First-principles data

S2Se3Zn5 (Imm2), +2.4% axial strain in the [010] direction / r2SCAN50 / calculated smallest direct gap: 5.191 eV [expt.: ZnS0.4Se0.6 (alloy, F-43m): band gap = 2.83 eV (film, optical transmittance)]
InAl4P5 (I-4m2) / HSE06 / transverse speed of sound in a polycrystal: 4.019 km/s / elastic Debye temperature: 479.1 K
AuBCuGaO4 (I-4) / PBEsol / formation energy: -1.20 eV per atom
GaIrSrZn (R3m) / PBEsol / volume: 22.0 Å³ per atom
Cu2NbSi4Zr (P4mm) / PET-OMAD-S (machine-learned potential) (remark: without LO-TO splitting) / highest zone-center phonon frequency: 368 cm⁻¹
Ni3PdIn4 (Im-3m) / r2SCAN (remark: doubtful) / density of states within about 0.2 eV of the Fermi level: 0.390 states/eV per atom
N2SiZn (R3m), 10 GPa / HSE06+D3(BJ) / calculated band gap: 2.16 eV
Zr3NiO (Cmcm), +1% biaxial strain in the (001) plane / MACE-MPA-0 (machine-learned potential) / lowest optical phonon at the zone centre (negative if imaginary): 59.01 cm⁻¹
Al3BaSi (I4mm) / PET-MAD-S 1.6 (machine-learned potential) / elastic constant C44: 52.71 GPa / highest zone-centre vibration of the computed cell: 329.9 cm⁻¹ / Poisson's ratio (Hill average): 0.240 / longitudinal speed of sound in a polycrystal: 5.489 km/s / transverse speed of sound in a polycrystal: 3.212 km/s / elastic Debye temperature: 376.9 K
rhombohedral BaO3Ti (R3m) / rigid-ion Morse (force field) (remark: doubtful) / volume: 12.8 Å³ per atom [expt.: volume = 12.84 Å³/atom (diffraction)]
Pt2W (I4/mmm) / PBEsol / formation energy: -0.23 eV per atom
B4PAsSb2 (Pmm2), at 3 GPa / r2SCAN / lattice constant a: 3.474 Å / lattice constant b: 3.477 Å / lattice constant c: 9.894 Å / density: 5.455 g/cm³ / mean distance to the nearest neighbour: 2.108 Å / shortest distance from P to its first shell of neighbours: 2.029 Å
ScIn2AlN4 (R-3m) / PBEsol / hole mass (harmonic mean over directions): 0.570 m_e / shear modulus (Hill average): 116.8 GPa / Young's modulus (Hill average): 294.2 GPa / elastic constant C11: 380.4 GPa / elastic constant C12: 132.5 GPa
F2S2Sr2Zn (P-4m2) / PBEsol / mean electron effective mass: 0.33 electron masses
Sc2RuIr (P4/mmm) / LDA / density of states within about 0.2 eV of the Fermi level: 0.385 states/eV per atom / mean Fermi velocity: 6.752 10⁵ m/s
CoF6Tl (R-3) / PBEsol / elastic constant C13: 22.98 GPa / elastic constant C33: 66.42 GPa / elastic constant C44: 32.78 GPa / largest spin moment on one atom: 3.053 μB / Poisson's ratio (Hill average): 0.180 / longitudinal speed of sound in a polycrystal: 2.955 km/s
Bi2O6S (C2/c) / r2SCAN / formation energy: -1.48 eV per atom
Ir2YZn (R3m) / r2SCAN / density of states within about 0.2 eV of the Fermi level: 0.541 states/eV per atom / mean Fermi velocity: 4.031 10⁵ m/s
FeHfNiSi2 (I-4m2), uniaxial [001] strain of -2.4%, laterally clamped / HSE06 / lowest optical phonon at the zone centre (negative if imaginary): 142.2 cm⁻¹
trigonal Se, +1% axial strain in the [0001] direction / MVS / calculated band gap: 1.47 eV [expt.: unstrained Se (hexagonal, P3121): band gap = 1.74 eV (300 K, direct)]
As4Cd3HgSb4 (R3m) / CHGNet 0.3.0 (machine-learned potential) (remark: doubtful: it relaxed to a cell whose proportions differ from the given one's by over 8%; without LO-TO splitting) / highest zone-center phonon frequency: 135 cm⁻¹
HgO8W2Zn3 (P1), uniaxial [001] strain of +2.4%, laterally clamped / HSE06 / calculated band gap: 2.11 eV
BaO6Sr5 (C2/m) / PBEsol (remark: doubtful) / hole mass (harmonic mean over directions): 1.092 m_e
Nb4Mo3Pt (Pmmm), +1.5% biaxial strain in the (001) plane / PBEsol / density of states within about 0.2 eV of the Fermi level: 0.724 states/eV per atom / energy relative to the unstrained cell: 7.308 meV/atom / mean in-plane stress, positive in tension: 4.712 GPa